Calculated properties

Crystal, Symmetry, System, Theory, Result, observed
cubic GeCO4, F-43m, -, PBE, volume per atom 15.3 A^3/atom, -
orthorhombic Cd3ZnS3Se, Ima2, -, Stillinger-Weber (force field), GH 38.39 GPa; VRH Young's modulus 96.16 GPa; highest zone-center phonon frequency of the computed cell 410.8 cm-1; energy relative to the R3m ordering 0.586 meV atom⁻¹, -
HfRh3, Pm-3m, at 5 GPa, PET-OMat-S (machine-learned potential), volume per atom 14.9 A^3/atom, HfRh3 (Pm-3m) at ambient pressure: volume 14.96 Å³/atom (diffraction)
Nb3MoCo8, P-4m2, at 3 GPa, PBE, dilatation ΔV/V -1.321 %, -